Crystal  Symmetry  System  experiment  Method  Remark  Calculated VBM–CBM gap [eV]
monoclinic HfVS2Se2  Cm  two-dimensional (2D) nanosheet, 1L nanosheet  -  HSEsol  -  0.00
tetragonal Y5ScAl4  P4/mmm  (110) surface plane, 10.1 Å thick film  -  HSE12  -  0.00
orthorhombic Cs2HgClBr3  Immm  (100) surface plane, 10.9 Å thick film  -  HISS+SOC  -  2.65
BaSn2Te3  P-1  (010) surface, 7.0 Å film  -  GW (G0W0@r2SCAN)  -  1.48
InAl3As3Sb  P3m1  (11-20) surface, 10.4 Å film  -  LDA  -  1.13
MgZrPd2  P4/mmm  -  -  mBEEF  -  0.00
monoclinic Rb6Na2Au4BiSb3  Cm  -  -  HSE06  -  1.25
Po  R-3m  -  band gap = 0 eV (β, simple rhombohedral, metallic, no gap)  HSE12  -  0.00
tetragonal CoPtNi2  I-4m2  (100) surface plane, 7.2 Å thick film  -  HISS  -  0.00
ullmannite-type IrBiTe  -  -  -  TASK  -  0.70
tetragonal SrTaNO2  I4cm  -  SrTaNO2 (alloy, I4/mcm): band gap = 2.2 eV  TPSSh  -  2.23
tetragonal HfZrO4  I4_1/amd  (110) surface plane, 3.6 Å thick film  -  HSE06  -  5.07
tetragonal U2Fe2Sn  P4/mbm  (100) surface plane, 7.2 Å thick film  -  PBEsol+SOC  doubtful  0.00
Sc4FeTe  C2/c  (001) surface, 7.6 Å film  -  optPBE-vdW  -  0.00
rhombohedral MgPbF6  R-3  (11-20) surface plane, 13.3 Å thick film  -  HSE12  -  5.27
Li2CdSb  -  thin (110)-oriented layer, approximately 7 Å thick, with Tl on the outermost Cd sites  -  HSE06  -  0.00
rhombohedral Sc4RhAu2Ag  R-3m  -  -  HSE03  -  0.00
trigonal Y3As2Bi  P-3m1  (10-10) surface plane, 3.6 Å thick film  -  HSE06  -  0.00
tetragonal Pb2Sn2Te3S  P4/mmm  -  -  HSE12s  -  0.00
cubic RaTe  Fm-3m  -  -  HSEsol+SOC  -  2.07
GdScO3  Pnma  -  -  PBEsol  -  3.28
monoclinic LiAuS2  C2/m  -  -  HSE06  -  0.67
SrW2O6  C2/m  -  -  r2SCAN+rVV10  -  1.63
TaNb2W2Mo  -  (100) film, about 10 Å thick (on the ordered crystal's own axes), with Ti for the outermost Mo  -  BLYP  -  0.00
Ca2CoTeO6  P21/c  (010) surface, 11.2 Å film  -  PBEsol+DMFT  -  2.65
tetragonal Pd2Ni  I4/mmm  (001) surface plane, 5.4 Å thick film  -  HSE06  -  0.00
hexagonal Cr3N  P6_322  (11-20) surface plane, 9.2 Å thick film  -  HSE12s  -  0.00
tetragonal Co3CuAl2  P4mm  (110) surface plane, 5.9 Å thick film  -  PBEsol+DMFT  -  0.00
monoclinic Ta5Mo3  C2/m  (010) surface plane, 8.0 Å thick film  -  HISS  -  0.00
rhombohedral Zn8Se4Te3S  R3m  -  -  B1WC  -  1.57
cubic ZrNiBi  F-43m  (110) surface plane, 8.8 Å thick film  -  r2SCAN+rVV10  -  0.00
monoclinic Sr2AuCu  P2_1/m  -  -  HSE06  -  0.00